Q: What does DFT-PBEsol give for bixbyite Mn2O3 (Ia-3, No. 206)?
A: The ΔE_f is -1.68 eV/atom.
Experiment gives Mn2O3 (Ia-3) a formation enthalpy of -959 kJ/mol, or -1.988 eV/atom (cubic).

Task: estimate the SevenNet-0 (machine-learned potential) result for ordered HgBr0.5I0.5 (I4mm, No. 107) ((110) biaxial strain, ε = +1%).
Answer: strain-induced change in total energy 0.690 meV atom⁻¹ and mean biaxial stress (tension positive) 0.279 GPa

Task: estimate the PBE+D3(BJ) result for MoReTe4 (P-6m2).
Answer: a-axis lattice constant 3.537 Å, c-axis lattice parameter 13.41 Å, calculated density 9.056 g cm⁻³ and mean NN distance 2.706 Å

Task: estimate the MACE-MPA-0 (machine-learned potential) result for a sheet of ordered Sn0.5Ge0.5Se (uniaxially strained by +1% along a shortest lattice vector).
Answer: minimum optical phonon frequency ω_min at the Γ point (imaginary modes negative) 54.98 1/cm

Q: What does rVV10 give for ordered W0.75Mo0.25Se2 (P-6m2, No. 187)?
A: The bulk modulus K is 51 GPa.

Task: estimate the HSE06@PBE result for P2TeO8 (Pnnm) (started as P21/c).
Answer: calculated band gap 1.59 eV

Q: What does SevenNet-0 (machine-learned potential) give for Sr2HfNbO6 (P4/mmm)?
A: The cell volume per atom is 14.0 Å3/atom.

Task: estimate the DFT-PBE result for a sheet of TaO2.
Answer: workfunction 7.10 eV

Q: What does DFT-r2SCAN give for BAl6PAs6 (Imm2, No. 44)?
A: The direction-averaged hole mass m_h (harmonic mean) is 0.301 mₑ.

Q: What does DFT-PBEsol give for SrZrO3 (Imma, No. 74)?
A: The cell volume per atom is 13.7 Å3/atom.
When SrZrO3 (Pnma) is measured, the volume is 13.79 Å³/atom (diffraction).

Task: estimate the DFT-PBEsol result for InSn (Cmme, No. 67) (pressure: 1.5 GPa).
Answer: calculated band gap 0.00 eV
When InSn (phase not stated) at ambient pressure is measured, the band gap is 0 eV (a metal, no gap).

Task: estimate the WC result for Be12Co (I4/mmm) (-1.5% biaxial strain in the (001) plane).
Answer: cell volume per atom 7.6 Å3/atom

Q: What does DFT-r2SCAN give for NiCu2 (Immm) (remark: doubtful)?
A: The DOS near E_F (about ±0.2 eV) is 0.522 states/eV per atom.

Q: What does SevenNet-l3i5 (machine-learned potential) give for Pd4GeHf (P-6m2, No. 187)?
A: The ΔE_f is -0.62 eV/atom.

Task: estimate the DFT-r2SCAN result for Y3AlO6 (R3, No. 146).
Answer: minimum optical phonon frequency ω_min at the Γ point (imaginary modes negative) 162.0 1/cm

Q: What does DFT-r2SCAN give for ordered TiSi0.75Ge0.25 (P2/m, No. 10)?
A: The ΔE_f is -0.51 eV/atom.